Calculated properties

Formula & Space group & System & Theory & Calculated direct band gap [eV] & lab value \\
\hline
2H-ScCuO$_{2}$ & - & under 5 GPa pressure & HSEsol & 3.683 & ScCuO2 (3-layer polytype, R-3m) at ambient pressure: optical gap = 3.88 eV (powder, UV-vis absorption spectra) \\
Rb4OSe & P4/mmm & - & r2SCAN+D4 & 1.581 & - \\